I2 Li5 N1 in Immm by LAK → ΔEf -0.98 eV per atom
Al1 In4 P1 Sb4 in R3m by HSE06 (remark: doubtful: it includes the strain energy of another functional's geometry) → ΔEf -0.24 eV per atom
Ca2Sc2O5 in P4/mmm by HSE06 → ΔEf -3.23 eV per atom
ErAlB2O6 in R-3 by PBEsol → ΔEf -2.96 eV per atom
LiCuPb2Cl6 in R3 by SevenNet-l3i5 (machine-learned potential) → ΔEf -1.17 eV per atom
Pt3 Rh1 in Pmmn by PBEsol → ΔEf 0.06 eV per atom
Co3 Ni3 Ru2 Ta2 Ti2 in P1 by HSE06 (remark: doubtful: it includes the strain energy of another functional's geometry) → ΔEf -0.01 eV per atom
Br1 Cl2 Cs3 in P-3m1 by PET-OMAD-S+D3(BJ) (machine-learned potential) → ΔEf -2.10 eV per atom
Hf1 S3 Se3 Zr2 in R3 by LDA (remark: doubtful: it includes the strain energy of another functional's geometry) → ΔEf -1.51 eV per atom
Pd8 Sc1 in I4/mmm by PBEsol → ΔEf -0.41 eV per atom
KYCoCl6 in P312 by BEEF-vdW → ΔEf -1.80 eV per atom
Cu1 Fe4 Hf1 in F-43m by PBEsol → ΔEf -0.11 eV per atom
C1 Ge5 Pb1 Si5 in P3m1 by r2SCAN → ΔEf 0.31 eV per atom
Co1 Ge8 Ir1 Pd2 in C2 by LDA (remark: doubtful: it includes the strain energy of another functional's geometry) → ΔEf -0.23 eV per atom
LiNbO3-type LiTaO3 by r2SCAN → ΔEf -2.99 eV per atom; vs lab value: formation enthalpy = -1416 kJ/mol (rhombohedral, powder, 298 K, oxide melt solution calorimetry with thermochemical cycle)
Pt5 Si2 in C2/c by MACE-MPA-0 (machine-learned potential) → ΔEf -0.55 eV per atom
La4GePTe2 in Imma, Imma order with 46% unlike pairs by SOGGA (remark: doubtful: it includes the strain energy of another functional's geometry) → ΔEf -1.42 eV per atom
Co3 Ta1 W1 in Cc by PET-OMat-S (machine-learned potential) → ΔEf -0.06 eV per atom
Fe5CoPd6 in Immm by PBEsol → ΔEf -0.02 eV per atom
Al5 Pt2 Ti1 in P2/m by PBEsol → ΔEf -0.54 eV per atom
MgZn3Se3Te in Imm2 by HSE06 → ΔEf -0.90 eV per atom
B4PBiSb2 in Pmm2 by HSE06 (remark: doubtful: it includes the strain energy of another functional's geometry) → ΔEf 0.36 eV per atom
Bi1 Cd2 O6 Sc1 in R3 by SevenNet-0 (machine-learned potential) → ΔEf -1.63 eV per atom
Mo1 Pd1 Ta1 Ti1 in P4mm by r2SCAN → ΔEf -0.33 eV per atom
K1 O6 Pb1 Zr2 in C2/c by PBEsol → ΔEf -2.50 eV per atom
Ni1 Ru1 in Pm-3m by r2SCAN → ΔEf 0.29 eV per atom
Re2 S1 Te7 Zr2 in P3m1 by r2SCAN (remark: doubtful: it includes the strain energy of another functional's geometry) → ΔEf -0.47 eV per atom
PbZn4S3Se2 in Imm2 by r2SCAN+rVV10 → ΔEf -0.79 eV per atom
ZrCo3Ge2Si2 in Pm by r2SCAN → ΔEf -0.20 eV per atom
CaAu5Ge2 in Immm by r2SCAN → ΔEf -0.27 eV per atom
In2 Se6 Zn3 in R3 by r2SCAN → ΔEf -0.77 eV per atom
Fe4 Ga5 Ir1 in P4/mmm by SevenNet-l3i5 (machine-learned potential) → ΔEf -0.17 eV per atom